Calculated properties

crystal, space group, case, functional, volume per atom [Å³ per atom], experiment
VPtNi, Imm2, -2% [100] uniaxial strain, PBE, 13, -
ZrWC2, P-6m2, -1.2% uniaxial strain along [1-100], SevenNet-0 (machine-learned potential), 12, -
Li2PdBr4, P4/mmm, -, PET-OMAD-S (machine-learned potential), 25, -
wurtzite AlN, -, pressure: 10 GPa, LAK, 10, AlN (P63mc) at ambient pressure: volume = 10.43 Å³/atom (diffraction)